DFT results

r²SCAN gives NbRuCo2 in No. 123 a calculated band gap Eg of 0.0 eV.
GLLB-SC predicts that InGaN2 in No. 156 (+1.2% (0001) biaxial strain) has an effective mass of electrons of 0.10 m_e.
PBE+D3(BJ) gives fluorite calcium fluoride (-2% (001) biaxial strain) a volume of 13 Å3/atom. When unstrained CaF2 (Fm-3m) is measured, the volume is 13.59 Å³/atom (298 K, diffraction).
GGA-PBEsol gives diamond cubic Si in Fd-3m (at 6 GPa) a K0 of 118 GPa. In the lab, Si (diamond, Fd-3m) at ambient pressure shows a bulk modulus of 99 GPa.
PBE+rVV10L gives hexagonal close-packed silver a density of states within about 0.2 eV of the Fermi energy of 0.282 states/eV per atom, an average vF of 13.44 10⁵ m/s, a Drude plasma energy ħω_p averaged over directions of 8.991 eV, an intraband plasma energy for polarisation parallel to the basal plane of 9.012 eV, a Drude ħω_p (c-axis component) of 8.948 eV and a direction-averaged ρλ of 8.465 10⁻¹⁶ Ω m². As measured, Ag (Fm-3m) has a plasma energy of 9.17 eV (Drude fit to measured dielectric function) and a plasma energy of 8.81 eV. As measured, Ag (phase not stated) has a plasma energy of 9.01 eV (Drude fit to measurements, epsilon infinity taken as 1).
PET-OMat-S+D3(BJ) (machine-learned potential) gives ScInN2 in R-3m a volume of 12 Å3/atom.
GGA-PBEsol predicts that Ga2AlAs3 in No. 119 has a K0 of 70 GPa.
GGA-PBEsol gives Ti2CuAl in No. 123 a crystal density of 5.281 g/cm³, a mean NN distance of 2.695 Å, a cell length a of 3.812 Å, a lattice constant c of 4.031 Å and an avg. NN distance at the Ti site (12 neighbors) of 2.748 Å.
GGA-PBE predicts that ZrNbC2 in No. 123 has a density of states within about 0.4 eV of the Fermi energy of 0.308 states/eV per atom.
DFT-LDA predicts that Sc2ZnCd in No. 225 has a K0 of 90 GPa.
GGA-PBEsol predicts that cubic gallium arsenide (+4.5% biaxial strain in (001), no Poisson relaxation) has an energy relative to the unstrained structure of 39.01 meV atom⁻¹ and a ⟨σ∥⟩ (tension positive) of 5.691 GPa.
PET-OMat-S (machine-learned potential) predicts that W3Nb in No. 221 has a volume of 17 Å3/atom.
LAK gives CdHgS2 in No. 115 a volume of 27 Å3/atom.
PET-MAD-S 1.6 (machine-learned potential) gives stishovite (SiO2) in P42/mnm (-2% uniaxial strain along [110]) an energy relative to the unstrained structure of 5.793 meV atom⁻¹ and an applied uniaxial stress (σ > 0 for tension) of -12.33 GPa.
MACE-MPA-0 (machine-learned potential) gives lanthanum monohydride in No. 194 a volume of 18 Å3/atom.
GGA-PBEsol gives VFe2In in No. 225 a VRH Poisson's ratio of 0.319, a vL (polycrystal) of 6.085 km s⁻¹, an isotropic aggregate VS of 3.139 km s⁻¹ and a Debye temperature from elastic wave velocities of 448.0 K.
vdW-DF-C09 gives rutile-type rhodium dioxide (in the IrO2 lattice) a density of states within about 0.2 eV of the Fermi energy of 0.637 states/eV per atom.
PET-MAD-S 1.6 (machine-learned potential) gives B2 MgAg in Pm-3m (+1.5% biaxial strain in the (001) plane) a volume of 18 Å3/atom. When unstrained MgAg (Pm-3m) is measured, the volume is 17.64 Å³/atom (diffraction).
GGA-PBEsol predicts that InAl2P2As in No. 156 has an elastic stiffness constant C13 of 41.21 GPa, an elastic stiffness constant C33 of 145.2 GPa, an elastic stiffness constant C44 of 32.53 GPa, a VRH Poisson's ratio of 0.283, a Vickers hardness predicted by an empirical model of 5.687 GPa and a vL (polycrystal) of 5.794 km s⁻¹.
DFT-LDA gives rock-salt lanthanum phosphide a density of states within about 0.2 eV of the Fermi energy of 0.139 states/eV per atom, a polycrystalline shear modulus in the Voigt-Reuss-Hill approximation of 47.69 GPa, a Hill Young's modulus EH of 119.8 GPa, an elastic stiffness constant C11 of 191.8 GPa, an elastic stiffness constant C12 of 27.16 GPa and an elastic stiffness constant C44 of 32.54 GPa.
PET-MAD-S 1.6 (machine-learned potential) gives diyttrium carbide in No. 166 (-2% (0001) biaxial strain) an energy relative to the unstrained structure of 9.366 meV atom⁻¹ and a ⟨σ∥⟩ (tension positive) of -3.422 GPa.
GGA-PBEsol predicts that TiAl3-type InPd3 has a volume of 16 Å3/atom.
GGA-PBEsol gives Na in Im-3m a density of states within about 0.2 eV of the Fermi energy of 0.458 states/eV per atom, an average vF of 10.71 10⁵ m/s, a polycrystalline shear modulus in the Voigt-Reuss-Hill approximation of 2.73 GPa, a Hill Young's modulus EH of 7.32 GPa, an elastic stiffness constant C11 of 8.64 GPa and an elastic stiffness constant C12 of 7.29 GPa. In the lab, it shows a shear modulus of 2.53 GPa, a Young's modulus of 6.8 GPa (bcc), a C11 of 7.69 GPa (bcc, single crystal, 299 K, adiabatic) and a C12 of 6.2 GPa (bcc, 298 K).
HSE06@PBE gives CaGeN2 in No. 166 a calculated band gap Eg of 1.8 eV.
PET-OMAD-S (machine-learned potential) predicts that sodium zinc fluoride in No. 221 (remark: without LO-TO splitting) has a highest phonon wavenumber at q = 0 (without LO–TO splitting) of 470 cm-1.
GGA-PBEsol predicts that α-copper gallium oxide has a K0 of 167 GPa. Experimentally, it has a bulk modulus of 202 GPa (delafossite, powder).
r²SCAN gives CuAl in P4/mmm a density of states within about 0.2 eV of the Fermi energy of 0.270 states/eV per atom, an average vF of 9.308 10⁵ m/s, a Drude plasma energy ħω_p averaged over directions of 7.635 eV, an intraband plasma energy for polarisation parallel to the basal plane of 7.116 eV, a Drude ħω_p (c-axis component) of 8.578 eV and a direction-averaged ρλ of 9.303 10⁻¹⁶ Ω m².
r²SCAN predicts that silver hexachloroplatinate in No. 225 has a directionally averaged hole effective mass (harmonic mean) of 1.718 m_e.
WC gives AuGa2 in No. 225 (uniaxial strain ε = -1.2% along [001]) a density of states within about 0.2 eV of the Fermi energy of 0.308 states/eV per atom, an average vF of 11.31 10⁵ m/s, an energy relative to the unstrained structure of 0.311 meV atom⁻¹ and an applied uniaxial stress (σ > 0 for tension) of -0.477 GPa.
EAM (force field) predicts that AgAl3 in No. 65 has a volume of 17 Å3/atom.
DFT-LDA gives Ga2InN3 in No. 119 a calculated minimum direct energy gap of 0.828 eV.
GGA-PBEsol predicts that Pd in Fm-3m has a bulk resistivity at room temperature of 8 μΩ cm. When Pd (Fm-3m) is measured, the resistivity is 10.54 μΩ cm (293 K).